Simulation summary

At the rev-vdW-DF2 level, Al$_{2}$B$_{4}$N$_{5}$P in Cm, monoclinic (+1.6% (001) biaxial strain) shows a cell volume per atom of 12 Å^3/atom.
At the RPBE+D3 level, K$_{4}$Cl$_{3}$Br in R-3m, rhombohedral (+3% (0001) biaxial strain) shows an average electron effective mass of 0.44 m₀.
At the r2SCAN level, Ni$_{3}$As in P6$_{3}$/mmc, hexagonal shows a cell volume per atom of 11 Å^3/atom.
According to HSE03, rutile titania in P4$_{2}$/mnm, tetragonal has a computed smallest direct gap of 2.969 eV. As measured, it has a smallest direct gap of 3.2 eV (rutile).
At the TPSS level, niobium phosphide in P6$_{3}$/mmc, hexagonal shows a DOS near E$_{F}$ (about ±0.2 eV) of 0.410 states/eV per atom.
According to PBE+U, Eu4Sn2Si3Ge in Amm2 has a unit cell dimension a of 4.682 angstrom, a b-axis length of 10.54 angstrom and a lattice parameter c of 10.55 angstrom.
According to PBE, CdZnSe$_{2}$ in P-4m2, tetragonal (remark: doubtful) has an orientationally averaged electronic relative permittivity ε$_{r}$,∞ of 7.980 and a directionally averaged long-wavelength refractive index of 2.825.
At the PBE level, PdAuIn$_{4}$Sb$_{4}$ in C222, orthorhombic shows a cell volume per atom of 26 Å^3/atom.
At the PET-MAD-S 1.6 (machine-learned potential) level, BST50 in Fm-3m, cubic (+3% (111) biaxial strain) shows an elastic strain energy of 24.54 meV/atom and a half-trace of the in-plane stress tensor (compression negative) of 10.19 GPa.
At the HSE06@PBE level, GaBNAs in P-6m2, hexagonal (at a pressure of 1 GPa) shows a computed bandgap of 1.1 eV.
At the Stillinger-Weber (force field) level, Cd$_{4}$SSe$_{2}$Te in Pm, monoclinic (+2% (001) biaxial strain) shows an elastic strain energy of 6.939 meV/atom and a half-trace of the in-plane stress tensor (compression negative) of 1.931 GPa.
At the CHGNet 0.3.0 (machine-learned potential) level, SrRuO3 in Imma (-1.5% biaxial strain in the (001) plane) shows an elastic strain energy of 3.062 meV/atom and a half-trace of the in-plane stress tensor (compression negative) of -2.656 GPa.
At the r2SCAN level, CuIn$_{2}$SnO$_{6}$ in P-6m2, hexagonal (at a pressure of 5 GPa) shows a ΔV/V of -2.734 %.
According to r2SCAN, NaLiNb$_{2}$O$_{6}$ in R3, rhombohedral (+2% (0001) biaxial strain) has a reciprocal of the direction-averaged inverse hole effective mass of 2.900 m₀.
According to PBE, InGa$_{3}$N$_{4}$ in P3m1, trigonal (uniaxial strain ∥ [0001]: -0.8%) has an average electron effective mass of 0.10 m₀.
According to PET-OMAD-S (machine-learned potential), Cs2Tl2BrCl5 in I4mm (-2.4% uniaxial strain along [100]) has a cell volume per atom of 34 Å^3/atom.
According to GW (G₀W₀@PBE), wurtzite AlN in P63mc (+0.5% biaxial strain in the (10-10) plane) has a computed smallest direct gap of 5.572 eV. Measurements on unstrained AlN (wurtzite, P63mc) find a band gap of 6.3 eV (298 K).
At the AM05 level, SbTe$_{3}$ in R3m, rhombohedral shows a computed bandgap of 0.0 eV.
According to PBEsol, Cs$_{4}$MnAs$_{2}$Cl$_{12}$ in R-3m, rhombohedral (uniaxial strain ∥ [1-100]: +0.75%) has a net spin moment of 0.3 μ_B/atom.
According to PET-OMat-S (machine-learned potential), HfTi$_{2}$VO$_{8}$ in Cmmm, orthorhombic ((010) plane strained biaxially by +1.6%, remaining dimensions unchanged) has an elastic strain energy of 9.965 meV/atom and a half-trace of the in-plane stress tensor (compression negative) of 8.633 GPa.
According to HSE06@PBE, KLaC$_{2}$O$_{6}$ in Cm, monoclinic (-1.5% (001) biaxial strain) (remark: doubtful) has a computed bandgap of 7.4 eV.
At the PBEsol level, tetragonal BaTiO3 in P4mm (-0.75% biaxial strain in the (001) plane) shows a cell volume per atom of 13 Å^3/atom. Experiment gives unstrained BaTiO3 (P4mm) a volume of 12.86 Å³/atom (diffraction).
According to PET-OMat-S+D3(BJ) (machine-learned potential), Cd$_{2}$HgTe$_{3}$ in I-4m2, tetragonal has a C$_{44}$ of 15.68 GPa, a ν (Hill average) of 0.378, a v$_{L}$ (polycrystal) of 2.829 km/s, a transverse wave speed c$_{T}$ in a polycrystalline solid of 1.251 km/s and a Debye temperature (elastic) of 128.7 K.
According to vdW-DF-C09, zinc dichloride in R-3m, rhombohedral has a C$_{33}$ of 39.24 GPa, a C$_{44}$ of 11.08 GPa and a ν (Hill average) of 0.267.
According to PBEsol, ScTaB$_{2}$ in Pmn2$_{1}$, orthorhombic has a cell volume per atom of 12 Å^3/atom.
According to PBE, thallous iodide in F-43m, cubic has a density of 4.392 g/cc, an avg. NN distance r$_{NN}$ of 3.439 angstrom, a unit cell dimension a of 7.942 angstrom and an I-site bond length averaged over the 4 nearest neighbours of 3.439 angstrom. Experiment gives TlI (Cmcm) a density of 7.1 g/cm³ (298 K).
At the revPBE level, Sr$_{2}$HfZrN$_{4}$ in C2/m, monoclinic shows a computed bandgap of 0.3 eV.
At the r2SCAN level, Mn3O2F4 in Pmn21 shows a largest atomic spin magnetic moment of 4.284 μ_B.
At the PBEsol level, TiZrVSi$_{6}$ in P2, monoclinic shows a formation energy of -0.6 eV per atom.
At the WC level, Mn3Ru3AsP2 in P-6 (on the lattice of Mn3Ni3AsP2) shows a DOS near E$_{F}$ (about ±0.2 eV) of 0.876 states/eV per atom, a spin polarization ratio near the Fermi energy of 12.48 % and a largest atomic spin magnetic moment of 2.524 μ_B.
At the PBEsol level, K$_{2}$AuYCl$_{6}$ in Fm-3m, cubic (at the lattice parameters of K$_{2}$AuSbCl$_{6}$) shows an average electron effective mass of 0.37 m₀.
According to LDA, Hf$_{2}$ZrBC$_{2}$ in P3m1, trigonal has a DOS near E$_{F}$ (about ±0.2 eV) of 0.242 states/eV per atom.